{"formula": "CdV2Br6", "case": "neutral vanadium antisite on the Br site (next to 3 V) in a sheet, 27-atom supercell", "xc": "DFT-PBEsol", "remark": "not the ground state; doubtful", "calculated largest Eg near the Fermi energy [eV]": 0.535, "calculated E_LUMO − E_HOMO [eV]": 0.535}
{"formula": "lithium monoarsenide", "sg": "P21/c, #14", "case": "neutral H interstitial defect (H_i), 32-atom supercell", "xc": "optB86b-vdW", "calculated largest Eg near the Fermi energy [eV]": 0.277, "calculated E_LUMO − E_HOMO [eV]": 0.000}
{"formula": "AlB3N4", "sg": "R3m, #160", "case": "As on the N site (AsN) (site 2 of 4), doped with 6.25% arsenic", "xc": "DFT-HSE06", "calculated largest Eg near the Fermi energy [eV]": 2.731, "calculated E_LUMO − E_HOMO [eV]": 2.731}
{"formula": "AgSeF5", "sg": "Cc", "xc": "DSH", "calculated largest Eg near the Fermi energy [eV]": 7.952, "calculated E_LUMO − E_HOMO [eV]": 7.952}
{"formula": "ZrSHBr", "case": "neutral S-on-Br antisite in a sheet, 48-atom cell", "xc": "DFT-HSE06", "remark": "doubtful: the k-mesh, or the interpolation on it, may be too coarse", "calculated largest Eg near the Fermi energy [eV]": 2.758}
{"formula": "MgBe2N2", "sg": "P-3m1", "xc": "HISS", "calculated largest Eg near the Fermi energy [eV]": 6.203, "calculated E_LUMO − E_HOMO [eV]": 6.203}
{"formula": "bismuth sodium titanate", "sg": "P4mm, #99", "case": "neutral vacant Na site (VNa), 40-atom supercell", "xc": "DFT-HSE06", "calculated largest Eg near the Fermi energy [eV]": 3.838, "calculated E_LUMO − E_HOMO [eV]": 0.000, "measured": "undoped Bi0.5Na0.5TiO3 (rhombohedral perovskite, R3c): band gap 3.3 eV"}
{"formula": "HfCaGeO5", "sg": "C2/c, #15", "case": "N on the O site (NO) (site 1 of 3), site fraction 1/20", "xc": "r2SCAN+rVV10", "calculated largest Eg near the Fermi energy [eV]": 1.808, "calculated E_LUMO − E_HOMO [eV]": 1.808}